Simulation summary

formula	symmetry	case	expt.	theory	remark	highest optical phonon frequency at Γ [1/cm]
Ti3Ta2NbCu3Ru3	Cmm2, orthorhombic	-	-	PET-OMat-S (machine-learned potential)	without LO-TO splitting	282
Li2SnI6	R-3, rhombohedral	-	-	DFT (LDA)	without LO-TO splitting	281
CsAuS	Cmcm	-	-	DFT (r2SCAN)	without LO-TO splitting	329
Ti3Mo2Ni	P4/mmm, tetragonal	-	-	DFT (PBEsol)	without LO-TO splitting	291
AgCuSb	F-43m, cubic	under biaxial strain of -4.5% in the (001) plane, other dimensions fixed	-	DFT (r2SCAN)	without LO-TO splitting	218
SbPO4	Cmcm, orthorhombic	-	SbPO4 (monoclinic layered, P21/m): highest zone-centre phonon = 1053 cm⁻¹ (powder, 300 K, Raman scattering)	DFT (PBEsol)	without LO-TO splitting	1026
CsTaO3	R-3	-	-	DFT (PBEsol)	without LO-TO splitting	764
PtPbAsO6	P312, trigonal	-	-	MACE-MPA-0 (machine-learned potential)	without LO-TO splitting	590
pyrochlore Lu2V2O7	Fd-3m	at 6 GPa	-	DFT (r2SCAN)	without LO-TO splitting	755
double perovskite Ba2LuTaO6	-	-	-	DFT (PBEsol)	without LO-TO splitting	820
1T-TaS2	P-3m1, trigonal	uniaxial [11-20] strain of +1.2%	unstrained TaS2 (2H, P63/mmc): highest zone-centre phonon = 404 cm⁻¹ (single crystal, 300 K, Raman spectroscopy)	r2SCAN+D3(BJ)	without LO-TO splitting	380
CdAg5	F-43m, cubic	-	-	HISS	without LO-TO splitting	249
LaAg2Al2	I4/mmm, tetragonal	at p = 1.5 GPa	-	PET-OMAD-S (machine-learned potential)	doubtful: it relaxed to a cell whose proportions differ from the given one's by over 8%; without LO-TO splitting	350
Cs3Sc2AlSb3H3	R3, rhombohedral	-	-	DFT (PBEsol)	without LO-TO splitting	1581
Mg2SSe	I-42d	-	-	DFT (r2SCAN)	without LO-TO splitting	337
AgB	I4/mmm	-	-	DFT (r2SCAN)	without LO-TO splitting	994
Hg4Zn3Se2Te5	R3m	+2.4% biaxial strain in the (11-20) plane	-	Stillinger-Weber (force field)	without LO-TO splitting	290
Pt2AgCu5	P4/mmm, tetragonal	-	-	DFT (PBEsol)	without LO-TO splitting	234
AuCu I	-	uniaxial [001] strain of -1.6%	-	DFT (PBEsol)	without LO-TO splitting	205
hexagonal MoTe2	-	ε_biax = -2% in the (0001) plane	unstrained MoTe2 (P63/mmc): highest zone-centre phonon = 290 cm⁻¹ (micro-Raman)	r2SCAN+rVV10	without LO-TO splitting	295
PbMg4Te2Se3	Cm, monoclinic	-	-	PET-MAD-S 1.6 (machine-learned potential)	without LO-TO splitting	299
rhombohedral Bi	-	uniaxial [1-100] strain of +3%	unstrained Bi (rhombohedral, R-3m): highest zone-centre phonon = 100 cm⁻¹ (inelastic neutron scattering)	DFT (r2SCAN)	without LO-TO splitting	113
Cs2Na2ZrS3Se	P1	on the lattice of Cs2Ag2ZrS3Se	-	DFT (PBEsol)	without LO-TO splitting	399
Hf2W3Mn	R-3m, rhombohedral	constrained to the Hf2Cr3Mn lattice	-	MACE-MPA-0 (machine-learned potential)	without LO-TO splitting	329
YNiCuZn	R3m, rhombohedral	-	-	hybrid DFT (HSE06)	without LO-TO splitting	224
HgSiN2	I-42d, tetragonal	-	-	DFT (PBEsol)	without LO-TO splitting	907
Sc4PdNi2Cu	R-3m, rhombohedral	-	-	MACE-MPA-0 (machine-learned potential)	without LO-TO splitting	206
CsPdO6Br	P312	-	-	MACE-MPA-0+D3(BJ) (machine-learned potential)	without LO-TO splitting	574
Na2MgHgF6	R3, rhombohedral	uniaxial [1-100] strain of +1%	-	DFT (r2SCAN)	without LO-TO splitting	459
NS	P21/c	at 1.5 GPa	-	rev-vdW-DF2	without LO-TO splitting	905
CoSn2	I4/mcm, tetragonal	under uniaxial strain of +2.4% in the [100] direction, other dimensions fixed	-	hybrid DFT (HSE06)	without LO-TO splitting	226
Ba4PoTe3	Pm-3m, cubic	-	-	r2SCAN+D3(BJ)	without LO-TO splitting	102